| formula | space group | functional | result | experiment |
|---|---|---|---|---|
| 2H-LiNbS2 | - | r2SCAN+rVV10 | average volume per atom 15.7 Å3/atom | volume = 15.49 Å³/atom (diffraction) |
| LaRh | Pm-3m | GGA-PBE | E_f -0.62 eV/atom | LaRh (Cmcm): formation enthalpy = -113 kJ/mol (298 K, high temperature calorimetry) |